Calculated properties

Calculations on tetragonal strontium tungstate with r²SCAN yield a cell volume per atom of 15 Å3/atom.
Calculations on tetragonal AcBiSe in I4/mmm with r²SCAN+rVV10 yield a cell volume per atom of 32 Å3/atom.
With r²SCAN, we obtain for tetragonal LiAlSe2 (lithium aluminum selenide) in I-42d a cell volume per atom of 23 Å3/atom.
Calculations on LiNb3O8 in P21/c with r²SCAN yield a cell volume per atom of 11 Å3/atom. In the lab, LiNb3O8 (P21/c) shows a volume of 11.39 Å³/atom (diffraction).
Calculations on clerite (MnSb2S4) with r²SCAN+rVV10 yield a cell volume per atom of 22 Å3/atom. In the lab, it shows a volume of 22.45 Å³/atom (diffraction).
Calculations on rhombohedral Li12Cd6In in R-3 with r²SCAN yield a cell volume per atom of 18 Å3/atom.
With r²SCAN, we obtain for tetragonal ZnSnBi2 in I-42d a cell volume per atom of 35 Å3/atom.
Calculations on monoclinic Ba2Au2In in C2/c with r²SCAN yield a cell volume per atom of 31 Å3/atom.
With r²SCAN, we obtain for orthorhombic La3Ag4Sn4 in Immm a cell volume per atom of 25 Å3/atom.
With r²SCAN, we obtain for tetragonal YAu6Si2 in P4/mmm a cell volume per atom of 18 Å3/atom.
With GGA-PBEsol, we obtain for Hf2TiSi2 in P4/mbm a cell volume per atom of 17 Å3/atom.
Calculations on orthorhombic Sc2Pt in Pnma with r²SCAN yield a cell volume per atom of 20 Å3/atom. Experimentally, Sc2Pt (Pnma) has a volume of 20.24 Å³/atom (diffraction).
With r²SCAN, we obtain for monoclinic La3Au8Al3 in C2/m a cell volume per atom of 21 Å3/atom.
Calculations on triclinic In2Ga4O9 in P-1 with r²SCAN+rVV10 yield a cell volume per atom of 12 Å3/atom.
With r²SCAN, we obtain for monoclinic La6BiSe3 in P2_1/m a cell volume per atom of 34 Å3/atom.
With r²SCAN, we obtain for hexagonal Zr5CuPb3 in P6_3/mcm a cell volume per atom of 22 Å3/atom.